Simulation summary

r²SCAN run on Y2ScAlO6 (P-6m2), +1% biaxial strain in the (0001) plane finished: lowest optical-branch frequency at the BZ center (negative for an imaginary mode) = 106.2 cm^-1
PET-OMat-S (machine-learned potential) run on Co3Pd3In2Sb2 (Pmm2) finished: Voigt–Reuss–Hill shear modulus = 30.79 GPa, Hill-averaged Young's modulus = 84.39 GPa
MACE-MPA-0 (machine-learned potential) run on Cr2TeO6 (P42/mnm), +0.75% biaxial strain in the (001) plane (remark: not the ground state) finished: atomic volume = 11.0 A^3/atom [experiment: unstrained Cr2TeO6 (P42/mnm): volume 10.35 Å³/atom (diffraction)]
RPBE run on orthorhombic aluminum hydride (AlH₃) (Pnnm), ε_[100] = +2%, uniaxial finished: ΔE vs. the undeformed cell = 0.533 meV atom⁻¹, stress along the uniaxial loading direction (positive for tension) = 1.512 GPa
GGA-PBEsol run on cubic magnesium cadmium telluride (Mg₃CdTe₄) (P4̄3m), +3.38% [001]/[110] shear strain finished: computed direct gap Eg,dir = 1.518 eV [experiment: Mg3CdTe4 (alloy, F-43m): band gap 2.8 eV (film)]
GGA-PBEsol run on hexagonal HPW (P6̄m2), with the lattice vectors of WPF finished: average DOS within approximately ±0.2 eV of the Fermi level = 0.609 states/eV per atom
PET-OMat-S (machine-learned potential) run on rhombohedral vanadium manganese cobalt arsenide (V₂MnCoAs₂) (R3m), -4.5% isotropic strain within the (112̄0) plane (remark: without LO-TO splitting) finished: highest-frequency Γ mode without LO–TO splitting = 368 cm^-1
PET-OMat-S (machine-learned potential) run on rocksalt CTi (Fm3̄m) finished: bulk modulus = 241 GPa [experiment: bulk modulus 242 GPa (rock-salt)]
PBE+D3 run on rutile F₂Mg, under biaxial strain of -3.6% in the (001) plane, other dimensions fixed finished: computed direct gap Eg,dir = 7.119 eV [experiment: unstrained F2Mg (P42/mnm): band gap 12.2 eV]
r²SCAN run on γ′-AlPt₃ finished: average DOS within approximately ±0.2 eV of the Fermi level = 0.651 states/eV per atom, ⟨vF⟩ = 3.982 10⁵ m/s, Voigt–Reuss–Hill shear modulus = 102.7 GPa, Hill-averaged Young's modulus = 271.0 GPa, elastic stiffness constant C11 = 352.9 GPa, elastic stiffness constant C12 = 197.5 GPa
optB88-vdW run on MnFe2PtNi12 (R-3m) (remark: doubtful: it includes the strain energy of another functional's geometry) finished: heat of formation = -0.06 eV atom⁻¹
SevenNet-l3i5 (machine-learned potential) run on trigonal intermetallic LaAl₂Pb₂ (P3̄m1) finished: Voigt–Reuss–Hill shear modulus = 15.20 GPa, Hill-averaged Young's modulus = 41.19 GPa, elastic stiffness constant C11 = 70.95 GPa, elastic stiffness constant C12 = 42.32 GPa, elastic stiffness constant C13 = 33.64 GPa, elastic stiffness constant C33 = 67.00 GPa
GGA-PBE run on InAlO3 (P63/mmc) finished: hole effective mass (harmonic mean over directions) = 1.448 m0
GGA-PBE run on monoclinic gallium aluminum oxide (GaAlO₃) (Cm), -2% isotropic strain within the (010) plane finished: computed direct gap Eg,dir = 3.282 eV [experiment: GaAlO3 (alloy, R-3c): band gap 6.45 eV (film, XPS energy-loss onset)]
r²SCAN run on SeSnTe, 2D sheet finished: VBM depth below vacuum = 5.61 eV
GGA-PBEsol run on trigonal SeTeZn₂ (P3m1), at 8 GPa finished: computed bandgap energy = 0.66 eV [experiment: ZnSe0.5Te0.5 (alloy, F-43m) at ambient pressure: band gap 2.3 eV]
PBE+D3 run on AlBNP (P-6m2) finished: atomic volume = 14.8 A^3/atom
optB88-vdW run on rhombohedral Bi₄SeTe₅ (R3̄m) finished: atomic volume = 35.1 A^3/atom
r²SCAN run on hexagonal tantalum aluminum carbide (Ta₂Al₃C₄) (P6₃/mmc), -1% isotropic strain within the (112̄0) plane finished: εzz (z normal to the (112̄0) plane) = 0.685 %
SevenNet-l3i5 (machine-learned potential) run on tetragonal Ag₂GeO₄Pd (I4̄m2) finished: heat of formation = -0.44 eV atom⁻¹
r²SCAN run on tetragonal potassium scandium titanium oxide (KScTi₂O₆) (P4/mmm) finished: atomic volume = 11.3 A^3/atom
AM05 run on trigonal Ag₂AsIPb (P3m1), +0.75% isotropic strain within the (0001) plane finished: computed direct gap Eg,dir = 0.562 eV
GGA-PBE run on orthorhombic GeHfO₄ (Pnc2) finished: electron effective mass = 0.51 m0
PET-MAD-S 1.6 (machine-learned potential) run on orthorhombic BrFNa₂ (Pmmn) finished: heat of formation = -2.32 eV atom⁻¹